DFT-PBEsol run on TaMo₂Si₆ (space group #12) finished: V/N = 13.7 Å3/atom
rMS-RPBEl run on CoPd₈ (space group #139), neutral Bᵢ center, 27-atom cell, Pd-rich (remark: doubtful: it includes the strain energy of another functional's geometry) finished: formation energy E_f = -0.53 eV
DFT-HSE06 run on La₆RhSn₂ (space group #157), neutral Hᵢ center, 27-atom cell finished: DOS within ~0.4 eV of E_F = 0.808 states/eV per atom
DFT-r2SCAN run on Rh₆Al₂B (space group #225) finished: DOS within ~0.4 eV of E_F = 0.695 states/eV per atom
DFT-HSE06 run on ZrRh₂, (100)-oriented slab, about 11 Å thick finished: theoretical band-gap energy = 0.00 eV
DFT-r2SCAN run on RbAgHgSe₂ (space group #12), (010)-oriented surface, 6.6 Å film finished: mean nearest-neighbour (NN) spacing = 2.690 Å, z_max − z_min of the slab's atomic positions = 4.984 Å, smallest interatomic separation = 2.472 Å
DFT-r2SCAN run on Mg4NiCu2 (space group R-3m), (0001) surface, 21.0 Å film finished: surface formation energy = 0.87 J m-2
DFT-HSE06 run on RbCu₂I₃ (space group #62), (001)-oriented surface, 16.6 Å film finished: ionisation energy = 6.09 eV
r²SCAN-L run on diaboleite (H₄Pb₂CuO₄Cl₂) finished: max. atomic spin moment m_s = 0.643 μ_B
DFT (LDA) run on Ni5Al (space group Pmmn) finished: net magnetization = 0.14 μ_B/atom
DFT-HSE06 run on In3GaAl2Sb6 (space group P2), neutral In vacancy (site 2 of 2), 24-atom cell, from the pure elements (remark: doubtful: it includes the strain energy of another functional's geometry) finished: formation energy E_f = 3.09 eV
DFT-r2SCAN run on Ga₄Al₂P₃Sb₃ (space group #6), neutral Vac_Sb center (next to 1 Al and 3 Ga), 24-atom cell (remark: doubtful) finished: total spin magnetic moment of the cell = 0.481 μ_B, max. atomic spin moment m_s = 0.063 μ_B
DFT-r2SCAN run on MoAl₅ (space group #15), Mn_Al center (next to 9 Al and 3 Mo), 1 in 30 finished: unit-cell edge length a = 8.498 Å, lattice parameter b = 4.907 Å, cell parameter along the c axis = 9.169 Å, average bond length at the dopant site (12 nearest neighbors) = 2.772 Å, per-atom volume change ΔV/V_0 = -0.022 %
DFT-HSE06 run on CoPt₂ (space group #139), (110)-oriented surface, 3.8 Å film finished: theoretical band-gap energy = 0.00 eV
DFT-PBEsol run on NpO2 (space group Fm-3m), (110) surface, 3.8 Å film finished: surface formation energy = 1.12 J m-2
DFT-PBEsol run on PrRh₂Si₂ (space group #139), (100)-oriented surface, 6.1 Å film finished: theoretical band-gap energy = 0.00 eV [experiment: bulk PrRh2Si2 (I4/mmm): band gap 0 eV (a metal, no gap)]
DFT-PBEsol run on CaNiO₃ (space group #140) finished: theoretical band-gap energy = 0.00 eV
DFT-r2SCAN run on CoPt₅ (space group #189), (101̄0)-oriented surface, 8.2 Å film finished: theoretical band-gap energy = 0.00 eV
DFT-PBEsol run on LaIrAs₂ (space group #166) finished: elastic tensor component C44 = 77.69 GPa, polycrystalline Poisson's ratio ν (Hill average) = 0.280, longitudinal sound speed in the polycrystalline material = 4.619 km/s, speed of sound (shear waves, polycrystal) = 2.552 km/s, elastic-constant Debye temperature T_D = 312.0 K
DFT-r2SCAN run on Li₂MgTiO₄ (space group #119), (100)-oriented surface, 4.0 Å film finished: electron affinity χ = 1.93 eV
MACE-MPA-0 (machine-learned potential) run on RbSn₂Cl₅ (space group #140) finished: Voigt–Reuss–Hill shear modulus = 5.57 GPa, Young's modulus (Voigt–Reuss–Hill average) = 13.79 GPa, elastic tensor component C11 = 14.54 GPa, elastic tensor component C12 = 7.37 GPa, elastic tensor component C13 = 4.67 GPa, elastic tensor component C33 = 16.40 GPa
DFT-PBEsol run on Ir₃Si₂ (space group #164) finished: elastic tensor component C33 = 313.7 GPa, elastic tensor component C44 = 146.4 GPa, polycrystalline Poisson's ratio ν (Hill average) = 0.311, longitudinal sound speed in the polycrystalline material = 5.296 km/s, speed of sound (shear waves, polycrystal) = 2.772 km/s, elastic-constant Debye temperature T_D = 382.9 K
DFT (LDA) run on BaZn₃Ga (space group #107), (100)-oriented surface, 9.0 Å film (remark: doubtful: it includes the strain energy of another functional's geometry) finished: surface formation energy = 0.90 J m-2
r²SCAN+D3(BJ)-ATM run on ordered GaTe₀.₂₅S₀.₇₅ (space group #156), neutral Vac_Ga center (site 1 of 4), 32-atom cell (remark: doubtful: the moment doesn't fit the electron count, so bands are partly filled on this k-mesh) finished: total spin magnetic moment of the cell = 0.750 μ_B, max. atomic spin moment m_s = 0.062 μ_B
DFT-PBEsol run on ScAl₅N₆ (space group #157), neutral Vac_Al center (site 1 of 2), 36-atom cell finished: total spin magnetic moment of the cell = 3 μ_B, max. atomic spin moment m_s = 0.529 μ_B
DFT-HSE06 run on Mn₃Rh₂Se₈ (space group #12), Co_Rh center, 1 in 4 (remark: not the ground state) finished: total spin magnetic moment of the cell = 22 μ_B, max. atomic spin moment m_s = 4.562 μ_B
DFT-r2SCAN run on Ag₅Cu₂ (space group #139), Au_Ag center (site 3 of 3), 1 in 25 finished: substitutional energy = -0.23 eV
PET-OMat-S (machine-learned potential) run on Pd₆Al₅ (space group #71) (remark: without LO-TO splitting) finished: highest phonon wavenumber at q = 0 (without LO–TO splitting) = 324 cm⁻¹
DFT-HSE06 run on HfPt₈ (space group #139), (100)-oriented surface, 8.4 Å film (remark: doubtful) finished: DOS within ~0.2 eV of E_F = 0.723 states/eV per atom
DFT-r2SCAN run on Rh3Sn (space group P63/mmc), (10-10) surface, 14.5 Å film (remark: doubtful) finished: DOS within ~0.2 eV of E_F = 0.759 states/eV per atom
DFT-HSE06 run on Ga2Te5 (space group I4/m), Co substituting for Te (4-fold site), 1 in 20 finished: theoretical width of the largest electronic gap close to E_F = 1.256 eV, theoretical gap between the highest occupied and lowest unoccupied levels = 1.256 eV, total spin magnetic moment of the cell = 1 μ_B, max. atomic spin moment m_s = 1.421 μ_B [experiment: Ga2Te5 (I4/m): smallest direct gap 1.36 eV (film, optical absorption corrected for scattering)]
r²SCAN+rVV10 run on RbBeF₃ (space group #19), neutral Vac_F center (site 3 of 3), 40-atom cell finished: theoretical width of the largest electronic gap close to E_F = 5.592 eV, theoretical gap between the highest occupied and lowest unoccupied levels = 1.359 eV